DFT results

crystal  space group  case  experimental value  theory  magnetization M [Bohr magnetons per atom]
Heusler TiCo2Sn  Fm-3m  (110) surface, 8.6 Å film  -  PBE  0.24
L12 Fe3Pt  Pm-3m  (111) surface, 4.2 Å film  -  r²SCAN  2.45
As2BaCo2  I4/mmm  -  -  PW91  0.10
CoFe  Cmmm  -  Fe0.5Co0.5 (Pm-3m): saturation moment per atom = 2.42 μB (magnetization)  LDA  2.09
CoMnO5Sr2  P4/mmm  -  -  LDA+U  0.75
Fe5Ni  Cmmm  -  -  LDA  2.33
Co2Mg (10-10) surface  P6_3/mmc  12.3 Å thick layer  -  PBEsol  0.91
B2 NiMn  Pm-3m  -  -  vdW-DF2  2.15
Co  -  (111) film, about 8 Å thick  -  PW91  1.66
SnMgTiTe4  R3m  -  -  rev-vdW-DF2  0.05
HfVO4  Pc  -  -  PBE  0.17
Nb2CrFe  P4/mmm  (110) surface, 6.5 Å film  -  PBEsol  0.44